Task: estimate the r2SCAN result for Re₂Y₅O₁₂ (C2/m, monoclinic).
Answer: bulk modulus 176 GPa

Task: estimate the r2SCAN+U result for VNb₂Mg₂O₈ (C2/c, monoclinic).
Answer: bulk modulus 151 GPa

Task: estimate the r2SCAN+U result for Ruddlesden-Popper Fe₂Sr₃O₆.
Answer: bulk modulus 122 GPa

Task: estimate the r2SCAN result for Mn₄Zr₃Si₄ (Immm, orthorhombic).
Answer: bulk modulus 124 GPa

Task: estimate the r2SCAN result for Al₄V₂Sc (I4/mmm, tetragonal).
Answer: bulk modulus 109 GPa

Task: estimate the r2SCAN+U result for calcium ferrite (Fe₂CaO₄).
Answer: bulk modulus 179 GPa
In the lab, it shows a bulk modulus of 181 GPa (synchrotron powder diffraction in a diamond anvil cell).

Q: What does r2SCAN give for Cu₂KSe₂ (I4/mmm, tetragonal)?
A: The bulk modulus is 38 GPa.

Task: estimate the r2SCAN+rVV10 result for Al₆RhLa (P4/mmm, tetragonal).
Answer: bulk modulus 95 GPa

Task: estimate the r2SCAN result for CuTiSi (Pnma, orthorhombic).
Answer: bulk modulus 161 GPa

Q: What does r2SCAN give for MnP-type RuAs?
A: The bulk modulus is 188 GPa.

Task: estimate the r2SCAN+U result for UKO₃ (Pm3̄m, cubic).
Answer: bulk modulus 146 GPa

Task: estimate the r2SCAN result for SnAsN₃ (P2₁, monoclinic).
Answer: bulk modulus 66 GPa

Task: estimate the r2SCAN result for ZnBa₂N₂ (I4/mmm, tetragonal).
Answer: bulk modulus 58 GPa

Task: estimate the r2SCAN result for ZrGeO₄ (I4₁/a, tetragonal).
Answer: bulk modulus 228 GPa
Measurements on ZrGeO4 (I41/a) find a bulk modulus of 238 GPa (high-pressure angle-dispersive powder X-ray diffraction).

Task: estimate the r2SCAN+rVV10 result for Bi₂Pr₃Te (C2/c, monoclinic).
Answer: bulk modulus 58 GPa

Task: estimate the r2SCAN result for NbO₂F (Cc, monoclinic).
Answer: bulk modulus 23 GPa
As measured, NbO2F (Pm-3m) has a bulk modulus of 24.8 GPa.

Q: What does r2SCAN give for Au₇Y₃Si₄ (C2/m, monoclinic)?
A: The bulk modulus is 125 GPa.

Q: What does r2SCAN give for ordered V₅Ge₁.₅Si₁.₅ (Fmm2, orthorhombic)?
A: The bulk modulus is 155 GPa.

Task: estimate the r2SCAN result for Ni5BeB2 (I4/mcm).
Answer: bulk modulus 230 GPa

Task: estimate the r2SCAN+rVV10 result for LaCO (C2/m, monoclinic).
Answer: bulk modulus 97 GPa

Q: What does r2SCAN+rVV10 give for ordered CuIn₀.₅Al₀.₅SeS (P1, triclinic)?
A: The bulk modulus is 76 GPa.

Task: estimate the r2SCAN+rVV10 result for Cs₂Se₃ (Cmc2₁, orthorhombic).
Answer: bulk modulus 15 GPa

Task: estimate the r2SCAN result for FePSe (P2₁/c, monoclinic).
Answer: bulk modulus 150 GPa

Q: What does r2SCAN+rVV10 give for CdBeSi₂P₄ (I4̄, tetragonal)?
A: The bulk modulus is 92 GPa.